Computed values

r2SCAN meta-GGA predicts that SrV3O8 [P2_1/m] has a mean first-shell distance ⟨R⟩ for the Sr site of 2.469 Å.
MS1 gives Ba2Cu2NiO2Se2 [I4/mmm] a net spin moment of 0.04 μB per atom.
DFT (PBEsol) predicts that semseyite (Pb9Sb8S21) (shear strain of +1.12% between the [100] and [010] directions) (remark: without LO-TO splitting) has a highest Γ-point phonon frequency of 330 cm^-1.
HSE06 hybrid DFT predicts that Y6AsS4 [Cmcm] (remark: doubtful: it includes the strain energy of another functional's geometry) has a heat of formation of -1.92 eV/atom.
DFT (PBEsol) gives CsHgGaF6 [P312] a heat of formation of -2.32 eV/atom.
revM06 gives C2H4Sb4 [Cc] a theoretical VBM–CBM gap of 2.86 eV.
r2SCAN meta-GGA predicts that YSc2Al2N5 [R3m] (-2% biaxial strain in the (0001) plane) has a theoretical lowest direct band-gap energy E_dir of 1.298 eV.
GFN1-xTB (tight binding) gives TaPt7 [C2/m] an average volume per atom of 16.6 Å3/atom.
PET-OMAD-S+D3(BJ) (machine-learned potential) predicts that C10H9NO2 [P2_1] (at a pressure of 2 GPa) (remark: without LO-TO splitting) has a highest Γ-point phonon frequency of 3130 cm^-1.
Experiment gives unstrained ZnO (wurtzite, P63mc) an electron mass of 0.28 m_e (isotropic). DFT-LDA gives ZnO [P3m1] (-1.2% uniaxial strain along [11-20]) an effective mass of electrons of 0.15 m₀.
rVV10 gives MoW3Se7Te [P3m1] a theoretical VBM–CBM gap of 0.66 eV.
HSE06 hybrid DFT gives NaMg5 [P6/mmm] a near-Fermi-level density of states (DOS, window half-width ≈ 0.2 eV) of 0.335 states/eV per atom, a VRH shear modulus G of 19.55 GPa, a Hill-averaged Young's modulus of 46.94 GPa, a C11 of 50.27 GPa, a C12 of 13.29 GPa and a C13 of 10.00 GPa.
HSE06 hybrid DFT gives ZnBAsO5 [P3121] a ρ of 4.639 g cm⁻³, a nearest-neighbor distance averaged over all atoms of 1.609 Å, an a-axis lattice constant of 6.372 Å, a lattice parameter c of 7.056 Å and a mean distance between the zinc site and the 10 closest atoms of 2.535 Å.
DFT (PBEsol) predicts that Y4H11F [Cm] has a theoretical VBM–CBM gap of 0.00 eV.
r2SCAN meta-GGA gives AlFeNi2C [P4/mmm] a net spin moment of 0.32 μB per atom.
DFT (PBEsol) predicts that MgPbSeTe [Pmm2] has a VRH shear modulus G of 21.89 GPa, a Hill-averaged Young's modulus of 54.41 GPa, a VRH Poisson's ratio of 0.243, an aggregate compressional wave velocity VP of 3.216 km s⁻¹, a speed of sound (shear waves, polycrystal) of 1.874 km s⁻¹ and a Debye temperature ΘD from the average sound velocity of 201.0 K.
HSE03+SOC predicts that BeCu3O4 [P-43m] has a softest optical mode frequency at q = 0 (negative if unstable) of -67.82 cm^-1.
revTPSS gives strontium hafnium sulfide [R-3] an effective mass of electrons of 0.87 m₀.
r2SCAN meta-GGA gives LuIn3C3 [P63/mmc] (remark: without LO-TO splitting) a highest Γ-point phonon frequency of 619 cm^-1.
In the lab, CS14 (R-3m) at ambient pressure shows a volume of 25.30 Å³/atom (diffraction). r²SCAN+D3(BJ) gives CS14 [R-3m] (at a pressure of 1.5 GPa) an average volume per atom of 23.1 Å3/atom.
DFT (PBEsol) gives CdZn4SeTe4 [Cm] (remark: doubtful: it relaxed to a cell whose proportions differ from the given one's by over 8%) a theoretical VBM–CBM gap of 0.33 eV.
Measurements on unstrained MgTiO3 (R-3) find a volume of 10.26 Å³/atom (diffraction). PET-MAD-S 1.6 (machine-learned potential) gives LiNbO3-type magnesium titanate (under biaxial strain of -1% in the (0001) plane) an average volume per atom of 10.1 Å3/atom.
HSE06 hybrid DFT gives Ca4H6BrCl [C2/m] (+3% uniaxial strain along [010], other dimensions held) a theoretical lowest direct band-gap energy E_dir of 2.748 eV, a strain energy Es of 3.009 meV per atom and a σ (uniaxial, tension positive) of 2.301 GPa.
HSE06 hybrid DFT predicts that Mo6Pt7 [R-3m] has a heat of formation of 0.04 eV/atom.
r2SCAN meta-GGA gives Pt6ZnSb [P4/mmm] (under biaxial strain of +1.2% in the (001) plane) an a-axis lattice constant of 4.015 Å, a lattice parameter c of 7.839 Å, a ρ of 17.84 g cm⁻³, a nearest-neighbor distance averaged over all atoms of 2.776 Å, a shortest Zn–X distance (X in the first shell) of 2.754 Å and a distance from Zn to its farthest first-shell neighbor of 2.839 Å.
AK13 gives Cd5OTe4 [I-4m2] (at a pressure of 1 GPa) an effective mass of electrons of 0.15 m₀.
rev-vdW-DF2 predicts that Ti6P3Se4S2 [C2/m] has a near-Fermi-level density of states (DOS, window half-width ≈ 0.4 eV) of 0.407 states/eV per atom.
WC predicts that Nb12AlSi5C6 [P-62m] (remark: doubtful: it includes the strain energy of another functional's geometry) has a heat of formation of -0.63 eV/atom.
TM gives WReTe4 [Pmmn] (remark: doubtful: it includes the strain energy of another functional's geometry) a heat of formation of -0.03 eV/atom.
HSE06 hybrid DFT predicts that Be2Hg3S4Se [Imm2] has a ρ of 6.450 g cm⁻³, a nearest-neighbor distance averaged over all atoms of 2.333 Å, an a-axis lattice constant of 3.810 Å, a lattice constant b of 3.846 Å and a mean distance between the beryllium site and the 4 closest atoms of 2.205 Å.
r2SCAN meta-GGA predicts that In2ScB2N5 [R3m] has a ρ of 5.312 g cm⁻³, a nearest-neighbor distance averaged over all atoms of 1.804 Å, an a-axis lattice constant of 3.170 Å, a lattice parameter c of 39.47 Å and a mean distance between the scandium site and the 4 closest atoms of 2.034 Å.
WC gives CrPd5As [P4/mmm] (remark: not the ground state) a net spin moment of 0.48 μB per atom.